DFT results

the calcium copper sulfide CaCuS₂ (No. 123) was studied in DFT-r2SCAN (remark: doubtful), where its density of states within about 0.2 eV of the Fermi energy equals 0.243 states/eV per atom and its ⟨vF⟩ equals 7.296 10⁵ m/s.

L12 TiNi₃ was studied in DFT-PBEsol, where its average volume per atom equals 11 Å^3/atom. As measured, TiNi3 (P63/mmc) has a volume of 11.67 Å³/atom (diffraction).

pentlandite Co₉S₈ ((110) plane strained biaxially by +1.5%, remaining dimensions unchanged) was studied in DFT-r2SCAN, where its density of states within about 0.4 eV of the Fermi energy equals 0.446 states/eV per atom, its energy relative to the unstrained structure equals 5.708 meV per atom and its mean in-plane stress (negative in compression) equals 4.618 GPa.

Within DFT-HSE06, the sodium bismuth fluoride NaBiF₆ (No. 225) is found to have a calculated bandgap energy of 5.0 eV.

the lead zirconium titanium oxide Pb₂ZrTiO₆ (No. 160) (-3% strain applied along the [0001] axis) was studied in DFT-PBEsol, where its average strain perpendicular to the loading direction equals 0.735 %.

osbornite (TiN) was studied in DFT-PBE (remark: without LO-TO splitting), where its maximum zone-center phonon frequency (no LO-TO splitting) equals 507 cm-1.

Within PET-OMat-S (machine-learned potential), intermetallic Hf₂Au (No. 139) ((001) plane strained biaxially by +4.5%, remaining dimensions unchanged) is found to have a softest optical mode frequency at q = 0 (negative if unstable) of 55.95 cm-1.

Within DFT-r2SCAN, 4H-ZnS (+1.5% (0001) biaxial strain) is found to have an out-of-plane strain normal to (0001) of -0.825 %.

Within DFT (LDA), rhombohedral GeSe is found to have a softest optical mode frequency at q = 0 (negative if unstable) of 74.95 cm-1.

Within DFT-PBEsol, a 2D slab of hafnium vanadium selenide HfVSe₄ (+2% in-plane biaxial strain) is found to have a workfunction of 5.5 eV.

Within PET-MAD-S 1.6 (machine-learned potential), beta-Hf is found to have an average volume per atom of 22 Å^3/atom. As measured, Hf (P63/mmc) has a volume of 22.35 Å³/atom (diffraction).

Within DFT-PBEsol, a 2D slab of SnSb₂Te₄ is found to have a valence band maximum below the vacuum level of 4.8 eV.